{"formula": "orthorhombic V₂CN", "sg": "Amm2, No. 38", "case": "using the Ta₂CN cell parameters", "xc": "DFT-LDA", "mean density of states in a window of roughly ±0.4 eV centred on EF [states/eV per atom]": 0.631}
{"formula": "trigonal Re₄S₃Se₅", "sg": "P3m1, No. 156", "xc": "SCAN+rVV10", "mean density of states in a window of roughly ±0.4 eV centred on EF [states/eV per atom]": 0.750}
{"formula": "beta-tin germanium", "sg": "I4₁/amd, No. 141", "xc": "r2SCAN meta-GGA", "mean density of states in a window of roughly ±0.4 eV centred on EF [states/eV per atom]": 0.394, "highest Γ-point phonon frequency of the simulation cell [1/cm]": 201.3}
{"formula": "Pt3Si", "sg": "I4/mcm", "xc": "r2SCAN meta-GGA", "mean density of states in a window of roughly ±0.4 eV centred on EF [states/eV per atom]": 0.344, "highest Γ-point phonon frequency of the simulation cell [1/cm]": 398.7}
{"formula": "ZrTiV2S8", "sg": "C2/m", "xc": "OFR2", "mean density of states in a window of roughly ±0.4 eV centred on EF [states/eV per atom]": 0.444, "electron spin polarization in an energy window around EF [%]": 76.47, "maximum site-projected spin moment [μB]": 1.093}
{"formula": "In2Ga2NP2As", "sg": "Pmm2", "xc": "HSE06 hybrid DFT", "mean density of states in a window of roughly ±0.4 eV centred on EF [states/eV per atom]": 0.017, "enthalpy of mixing ΔH_mix from the Pmm2 end members In₄NP₂As and Ga₄NP₂As [meV per atom]": 47.73}
{"formula": "ScTi2Co3", "sg": "P4/mmm", "xc": "HISS", "mean density of states in a window of roughly ±0.4 eV centred on EF [states/eV per atom]": 0.207}
{"formula": "tetragonal Y₂La₄Pd₃Pt₃", "sg": "I4/mmm, No. 139", "xc": "WC", "mean density of states in a window of roughly ±0.4 eV centred on EF [states/eV per atom]": 0.779}
{"formula": "HfPtZn", "sg": "P-62m", "xc": "BLYP", "mean density of states in a window of roughly ±0.4 eV centred on EF [states/eV per atom]": 0.592}
{"formula": "LaErIr2Al", "sg": "C2", "xc": "v2-sregTM", "mean density of states in a window of roughly ±0.4 eV centred on EF [states/eV per atom]": 1.237, "electron spin polarization in an energy window around EF [%]": -55.43, "maximum site-projected spin moment [μB]": 2.808}
{"formula": "tetragonal SrRu₂SiP", "sg": "I4mm, No. 107", "xc": "HISS", "mean density of states in a window of roughly ±0.4 eV centred on EF [states/eV per atom]": 0.308}
{"formula": "Ba2Zn", "sg": "C2/m", "xc": "r2SCAN+D3(BJ)", "mean density of states in a window of roughly ±0.4 eV centred on EF [states/eV per atom]": 0.920}
{"formula": "η-manganese(II) nitride", "xc": "HSE06 hybrid DFT", "mean density of states in a window of roughly ±0.4 eV centred on EF [states/eV per atom]": 0.154, "maximum site-projected spin moment [μB]": 3.931, "experiment": "ordered moment 3.4 μB (for Mn, 11 K, neutron powder diffraction)"}
{"formula": "Heusler HfPd₂Al", "xc": "LAK", "mean density of states in a window of roughly ±0.4 eV centred on EF [states/eV per atom]": 0.515}
{"formula": "Ruddlesden-Popper Sr₃Fe₂O₆", "xc": "DFT (PBEsol)", "remark": "not the ground state", "mean density of states in a window of roughly ±0.4 eV centred on EF [states/eV per atom]": 0.418, "electron spin polarization in an energy window around EF [%]": -64.04, "maximum site-projected spin moment [μB]": 3.236}
{"formula": "monoclinic IrPt₅", "sg": "P2/m, No. 10", "xc": "LDA (VWN)", "mean density of states in a window of roughly ±0.4 eV centred on EF [states/eV per atom]": 1.458}
{"formula": "orthorhombic ScAgGa", "sg": "Imm2, No. 44", "xc": "HSE06 hybrid DFT", "mean density of states in a window of roughly ±0.4 eV centred on EF [states/eV per atom]": 0.347, "polycrystalline shear modulus in the Voigt-Reuss-Hill approximation [GPa]": 53.12, "modulus of elasticity (Hill average) [GPa]": 133.2, "Poisson's ratio (Hill)": 0.253, "isotropic aggregate VP [km/s]": 4.941, "polycrystalline shear wave velocity [km/s]": 2.841}
{"formula": "RuPt5Al6", "sg": "C2/m", "xc": "optB88-vdW", "mean density of states in a window of roughly ±0.4 eV centred on EF [states/eV per atom]": 0.349}
{"formula": "monoclinic SnPbGe₃Si₃", "sg": "Pm, No. 6", "xc": "HSE12s+SOC", "mean density of states in a window of roughly ±0.4 eV centred on EF [states/eV per atom]": 0.035, "enthalpy of mixing ΔH_mix from the Pm end members Sn₂Ge₃Si₃ and Pb₂Ge₃Si₃ [meV per atom]": -0.893}
{"formula": "CuO", "sg": "Pnma", "xc": "optB86b-vdW+U", "mean density of states in a window of roughly ±0.4 eV centred on EF [states/eV per atom]": 0.530}
{"formula": "monoclinic AlNb₂Mo₃", "sg": "P2/m, No. 10", "xc": "SG4", "mean density of states in a window of roughly ±0.4 eV centred on EF [states/eV per atom]": 0.833}
{"formula": "trigonal Nb₄V₂CN₅", "sg": "P3m1, No. 156", "xc": "DFT-LDA", "mean density of states in a window of roughly ±0.4 eV centred on EF [states/eV per atom]": 0.372}
{"formula": "tetragonal CaMgScAg₃", "sg": "I4/mmm, No. 139", "xc": "DFT-LDA", "mean density of states in a window of roughly ±0.4 eV centred on EF [states/eV per atom]": 0.617}
{"formula": "Ti3Mo2Ge3C8", "sg": "P3m1", "xc": "SCAN", "mean density of states in a window of roughly ±0.4 eV centred on EF [states/eV per atom]": 0.312}
{"formula": "cubic In₄Co₄BiSb₃", "sg": "P4̄3m, No. 215", "case": "under uniaxial strain of -1% in the [110] direction", "xc": "r2SCAN+SOC", "mean density of states in a window of roughly ±0.4 eV centred on EF [states/eV per atom]": 0.739, "energy relative to the unstrained structure [meV per atom]": 0.560, "uniaxial stress (+ tensile, − compressive) [GPa]": -0.932}
{"formula": "NbMo2Ru9", "sg": "P-3m1", "xc": "r2SCAN+rVV10", "mean density of states in a window of roughly ±0.4 eV centred on EF [states/eV per atom]": 0.946, "enthalpy of mixing ΔH_mix from the Pm3̄m end members NbRu₃ and MoRu₃ [meV per atom]": -3.325}
{"formula": "trigonal Mo₃TiV₂C₆", "sg": "P3m1, No. 156", "xc": "DFT (PBEsol)", "mean density of states in a window of roughly ±0.4 eV centred on EF [states/eV per atom]": 0.524, "polycrystalline shear modulus in the Voigt-Reuss-Hill approximation [GPa]": 179.7, "modulus of elasticity (Hill average) [GPa]": 456.7, "elastic stiffness c11 [GPa]": 569.7, "elastic stiffness c12 [GPa]": 179.2, "elastic stiffness c13 [GPa]": 239.1}
{"formula": "monoclinic Sr₆Ag₃AlSn₂", "sg": "C2, No. 5", "case": "under uniaxial strain of +2% in the [001] direction", "xc": "DFT (PBEsol)", "mean density of states in a window of roughly ±0.4 eV centred on EF [states/eV per atom]": 0.744, "energy relative to the unstrained structure [meV per atom]": 1.462, "uniaxial stress (+ tensile, − compressive) [GPa]": 0.574}
{"formula": "Ag4O3", "sg": "I41/amd", "xc": "r2SCAN meta-GGA", "mean density of states in a window of roughly ±0.4 eV centred on EF [states/eV per atom]": 0.416}
{"formula": "NiPtPd8Bi2", "sg": "C2/m", "xc": "DFT (PBEsol)", "mean density of states in a window of roughly ±0.4 eV centred on EF [states/eV per atom]": 0.887}
{"formula": "trigonal HfZr₃Se₆Te₂", "sg": "P3m1, No. 156", "case": "(0001) plane strained biaxially by -0.75%", "xc": "r2SCAN+D3(BJ)", "mean density of states in a window of roughly ±0.4 eV centred on EF [states/eV per atom]": 0.189, "energy relative to the unstrained structure [meV per atom]": 1.124, "mean in-plane stress (negative in compression) [GPa]": -0.932}
{"formula": "tetragonal VTaO₄", "sg": "I4₁md, No. 109", "xc": "optB86b-vdW", "mean density of states in a window of roughly ±0.4 eV centred on EF [states/eV per atom]": 0.389, "electron spin polarization in an energy window around EF [%]": 99.03, "maximum site-projected spin moment [μB]": 1.783}